Sc2CoAs in Amm2, +2.4% biaxial strain in the (010) plane, other dimensions held
functional: PBEsol+DMFT
largest lasting moment of a d shell in the paramagnet: 0.314 μB
largest instantaneous moment of a d shell: 1.464 μB
mass enhancement of the quasiparticles: 1.445

La₃Cu₃Sb₄ in I-43d, under 2 GPa
functional: GGA-PBEsol
volume: 22.6 Å³/atom

Cu8Al in I4/mmm
functional: HSE
density of states within about 0.2 eV of the Fermi level: 0.250 states/eV per atom
shear modulus (Hill average): 52.17 GPa
Young's modulus (Hill average): 137.8 GPa
elastic constant C11: 220.8 GPa
elastic constant C12: 58.06 GPa
elastic constant C13: 106.4 GPa

Ti₃Ru₃C₄ in P3m1
functional: GGA-PBEsol
density of states within about 0.2 eV of the Fermi level: 0.562 states/eV per atom

Be2Ag4SiGeSe8 in Amm2
functional: GGA-PBEsol
volume: 22.2 Å³/atom

Pb2CdSn3S6 in C2/m, -3% uniaxial strain along [100], other dimensions held
functional: HSE
calculated band gap: 0.51 eV

Sb₄Te₃ in R-3m, -2.25% equibiaxial strain in (0001)
functional: SevenNet-l3i5+D3(BJ) (machine-learned potential)
volume: 30.6 Å³/atom
experiment: unstrained Sb4Te3 (R-3m): volume 31.50 Å³/atom (293 K, diffraction)

Li₄H₁₆As₃PC₄O₁₂ in P1
functional: HISS
mean electron mass: 0.58 m_e

Ir₄Rh₂NiAl₇ in C2/m
functional: r²SCAN
volume: 13.2 Å³/atom

TaCoSi in Pnma
functional: r²SCAN
density of states within about 0.4 eV of the Fermi level: 0.395 states/eV per atom
shear modulus (Hill average): 149.5 GPa
Young's modulus (Hill average): 374.7 GPa
Poisson's ratio (Hill average): 0.253
longitudinal speed of sound in a polycrystal: 6.308 km/s
transverse speed of sound in a polycrystal: 3.628 km/s

Mg3VO4 in Cmmm
functional: TASK
net moment: 0.00 μB/atom

Cd₃HgS₄ in R3m, +1% equibiaxial strain in (11-20)
functional: Stillinger-Weber (force field)
volume: 25.2 Å³/atom